Simulation summary

We ran GW (G0W0@PBE) on Na3AsSe4 in I-43m and found that its calculated electronic band gap is 1.66 eV.
When orthorhombic Zn3SSe2 in #36 (-1.5% (100) biaxial strain) is calculated with HSE06@PBE, the calculated electronic band gap is 2.72 eV.
We ran r²SCAN+rVV10 on monoclinic B6P5N in #8 (under +3% shear between [100] and [010]) and found that its calculated electronic band gap is 1.28 eV.
We ran optB88-vdW on tetragonal HfSnO4 in #115 and found that its calculated electronic band gap is 1.45 eV.
When wurtzite GaSb in P63mc (+2.4% biaxial strain in the (0001) plane) is calculated with TPSS, the calculated electronic band gap is 0.00 eV. When GaSb (P63mc) is measured, the band gap is 0.84 eV (nanostructure, monochromated valence EELS onset).
We ran GGA-PBEsol on tetragonal ZrSiO4 in #141 (-4.5% uniaxial deformation along [110]) and found that its calculated electronic band gap is 4.49 eV. When unstrained ZrSiO4 (I41/amd) is measured, the band gap is 7.1 eV (estimate from synchrotron-excited luminescence spectra).
We ran GGA-PBE on tetragonal FeGa2Te4 in #111 (+2% (001) biaxial strain) and found that its calculated electronic band gap is 0.00 eV.
When rhombohedral Rh3Cu3Al2 in #166 is calculated with GGA-PBEsol, the calculated electronic band gap is 0.00 eV.
When cubic TiWMoAl in #216 is calculated with GGA-PBEsol, the calculated electronic band gap is 0.00 eV.
When orthorhombic BeBrCl in #46 (-1% uniaxial deformation along [001]) is calculated with revPBE+D3(BJ), the calculated electronic band gap is 5.96 eV.
When rhombohedral Cs2SnBr3I3 in #160 (+1% (11-20) biaxial strain) is calculated with GLLB-SC, the calculated electronic band gap is 1.60 eV. In experiments on unstrained Cs2SnBr3I3 (cubic, Fm-3m), the band gap is 1.43 eV.
We ran HSE06@PBE on orthorhombic ZnGeN2 (+3% (001) biaxial strain) and found that its calculated electronic band gap is 2.82 eV. As measured, unstrained ZnGeN2 (Pna21) has a band gap of 3.2 eV.
When trigonal Ga5AlN6 in #156 is calculated with revPBE, the calculated electronic band gap is 2.24 eV.
We ran PBE0 on cubic Ba6SnPbO2 in #225 and found that its calculated electronic band gap is 0.49 eV.
When tetragonal PbTi2SnO6 in #123 (at 4.5 GPa) is calculated with r²SCAN, the calculated electronic band gap is 1.44 eV.
When rhombohedral Zr5AsPTe4 in #160 is calculated with optB88-vdW, the calculated electronic band gap is 0.00 eV.
We ran LDA+U on trigonal CdZn3S2Se2 in #156 (at 8 GPa) and found that its calculated electronic band gap is 0.71 eV.
We ran r²SCAN on tetragonal HfTaN2 in #123 (same cell size and shape as HfWN2) and found that its calculated electronic band gap is 0.00 eV.
We ran optB86b-vdW on tetragonal Hf2ZrC3 in #139 and found that its calculated electronic band gap is 0.00 eV.
When monoclinic YScSi2O7 in #5 is calculated with rVV10, the calculated electronic band gap is 4.64 eV.
When monoclinic GaB2N2P in #8 is calculated with HSE06@PBE, the calculated electronic band gap is 1.90 eV.
We ran HSE06@PBE on trigonal CdZnSSe in #156 (-2.4% uniaxial deformation along [0001]) and found that its calculated electronic band gap is 2.41 eV. Measurements on Cd0.5Zn0.5S0.5Se0.5 (wurtzite, P63mc) find a band gap of 2.43 eV (film, 300 K, optical transmission).
When Ba2BiTaO6 in R-3 (+3% biaxial strain in the (10-10) plane, other dimensions held) is calculated with PBE0@PBE, the calculated electronic band gap is 4.40 eV. Experiment gives Ba2BiTaO6 (R-3) a band gap of 3.2 eV (film, 40 nm, optical absorption).
We ran rVV10 on a sheet of As4SSe5 and found that its calculated electronic band gap is 0.72 eV.
When AuBe in P213 is calculated with r²SCAN, the calculated electronic band gap is 0.00 eV. Experiment gives it a band gap of 0 eV (a metal, no gap).
We ran DFT-LDA on hexagonal WS2 in #194 and found that its calculated electronic band gap is 0.83 eV. Experiment gives it a band gap of 1.35 eV (indirect).
We ran GGA-PBEsol on tetragonal La3Sc3Tl2C2 in #115 (+1.5% (001) biaxial strain) and found that its calculated electronic band gap is 0.00 eV.
When trigonal MgCdNF in #156 (at 3 GPa) is calculated with HSE, the calculated electronic band gap is 0.23 eV.
When olivine-type Mg2SnS4 (-1.2% uniaxial deformation along [010]) is calculated with HSE06@PBE, the calculated electronic band gap is 3.08 eV. Experiment gives unstrained Mg2SnS4 (orthorhombic, Pnma) a band gap of 2.05 eV (approximate).
When monoclinic SnGeSi2O8 in #6 (under biaxial strain of +2% in the (010) plane, other dimensions fixed) is calculated with HSE06@PBE, the calculated electronic band gap is 3.42 eV.
When rhombohedral PbSc2B2O7 in #155 (-1% uniaxial deformation along [0001]) is calculated with GGA-PBEsol, the calculated electronic band gap is 4.06 eV.
When trigonal ScAlAs2 in #156 (at 4 GPa) is calculated with GW (G0W0@PBEsol), the calculated electronic band gap is 2.23 eV.